How well do first-principles methods describe dolomite CaMgC2O6 (R-3)?

Thermal expansion at 300 K: calculated: PET-OMAD-S (machine-learned potential) 8.584 10⁻⁶/K; DFT-PBEsol 8.979 10⁻⁶/K | experiment: 14 10⁻⁶/K (dolomite, ordered, powder, 298 to 1000 K, high P-T synchrotron X-ray diffraction); 10.3 10⁻⁶/K (dolomite, 293 to 473 K)